Simulation summary

We ran DFT (PBEsol) on a sheet of GeSnCl4 and found that its E_vac − E_CBM is 4.65 eV.
We ran DFT (PBE) on Li4SnSiAs4 (space group Amm2) (on the lattice of Li4SnSiP4) and found that its calculated band gap Eg is 0.00 eV.
In experiments on unstrained NbN (hexagonal epsilon-NbN, P63/mmc), the shear modulus is 200.5 GPa (ceramic, 300 K, ultrasonic interferometry). In experiments on unstrained NbN (ε, hexagonal, P63/mmc), the Young's modulus is 480 GPa. When WC-type niobium nitride (space group P-6m2) (using the WN cell parameters) is calculated with DFT (PBE), the average DOS within approximately ±0.2 eV of the Fermi level is 0.097 states/eV per atom, the Hill shear modulus is 248.4 GPa, the isotropic Young's modulus in the Voigt–Reuss–Hill (VRH) scheme is 616.1 GPa, the c11 is 704.5 GPa, the c12 is 277.4 GPa and the c13 is 189.4 GPa.
We ran GFN1-xTB (tight binding) on ordered Ge0.125Si0.875 (space group R3m) (+2% equibiaxial strain in (0001), other strain components zero) and found that its reciprocal of the direction-averaged inverse hole effective mass is 0.301 m_0, its total energy per atom referenced to zero strain is 10.45 meV/atom and its mean in-plane stress (negative in compression) is 3.499 GPa.
We ran PBE+U on Tl4EuTe3 (space group I4/mcm) and found that its maximum local spin moment is 6.750 μ_B.
We ran DFT (PBEsol) on SbNbO4 (space group Pna21) (under biaxial strain of -1% in the (001) plane) (remark: without LO-TO splitting) and found that its top zone-centre optical mode is 884 cm-1.
When ZrHfS3Se (space group P3m1) (under biaxial strain of +3.6% in the (0001) plane) is calculated with HSE06@PBE, the calculated Eg^dir is 2.327 eV.
We ran PET-OMAD-S (machine-learned potential) on a 2D sheet of ordered SnS0.5Se0.5 (+2.4% uniaxial strain along the shortest lattice vector, other dimensions fixed) (remark: without LO-TO splitting) and found that its top zone-centre optical mode is 270 cm-1.